Simulation summary

GGA-PBEsol run on Al4 Cu1 Ti1 (space group I4/mmm, No. 139), Si at the Al position (Si_Al), 1 in 16 finished: substitution energy = -0.66 eV
r²SCAN run on Ge1 Pt4 Si1 (0 1 0) surface (space group C2/m, No. 12), 4.0 Å film (remark: doubtful: it includes the strain energy of another functional's geometry) finished: surface energy = 1.56 J/m²
PBE+D3(BJ) run on Al1 As4 Ga3 (0 1 0) surface (space group Cm, No. 8), 8.2 Å film finished: ionization potential = 4.98 eV
HSEsol run on Sb2SeTe2 (space group Cm) finished: calculated band gap = 0.34 eV [measured: Sb2SeTe2 (R-3m): band gap 0.34 eV (296 K, optical transmission)]